Simulation summary

Within HISS, cubic Ba2TiPbO6 (Fm-3m) is found to have a calculated bandgap of 3.70 eV.
Within r2SCAN, tetragonal ScCu5S (P4/mmm) is found to have a cell volume per atom of 14.3 Å^3/atom.
tetragonal LaRhSn3 (I4mm) was studied in vdW-DF-cx, where its E_form equals -0.63 eV/atom.
Within PBEsol+DMFT, CoCu3 (R-3m) is found to have a largest paramagnetic-state d-shell local moment at long times of 0.974 μ_B, a maximum short-time (τ = 0) d-shell moment of 1.646 μ_B and a m*/m_band of 2.628.
rhombohedral Sn3GeC2Pb2 (R3m) was studied in PET-MAD-S 1.6 (machine-learned potential), where its largest normal-mode wavenumber at the simulation cell's Brillouin-zone center equals 714.5 1/cm.
trigonal Mg3Cd3S4Te2 (P3m1) was studied in PBEsol, where its E_form equals -0.81 eV/atom.
Within PBEsol, tetragonal ZrNbSi2As2 (P4mm) is found to have a c33 of 295.0 GPa, a c44 of 86.10 GPa, an intraband plasma frequency ωp (isotropic average) of 3.562 eV, an ab-plane unscreened plasma frequency of 4.117 eV, a c-axis Drude plasma frequency of 2.040 eV and an orientationally averaged ρλ figure of merit of 23.34 10⁻¹⁶ Ω m².
tetragonal CdS (cadmium sulfide) (P4_2/mnm) was studied in PBEsol+D3, where its cell volume per atom equals 25.2 Å^3/atom. As measured, CdS (F-43m) has a volume of 24.81 Å³/atom (diffraction).